Q: What does PBEsol give for InGa$_{2}$Al$_{2}$P$_{5}$ (No. 119) (ε$_{biax}$ = -4.5% in the (001) plane, all other strains zero) (remark: doubtful)?
A: The ε$_{s}$ is 11.

Task: estimate the PBEsol result for LiZrPtGa (No. 216).
Answer: ε$_{s}$ 25

Q: What does r2SCAN give for Sc2O3 (Pbca)?
A: The ε$_{s}$ is 21.
When Sc2O3 (bixbyite, Ia-3) is measured, the static permittivity is 14.

Task: estimate the PBEsol result for KCNS (No. 57) (under uniaxial strain of +3% in the [100] direction).
Answer: ε$_{s}$ 6
Experimentally, unstrained KCNS (Pbcm) has a static permittivity of 7.9 (295 K, dielectric measurement at 2 MHz).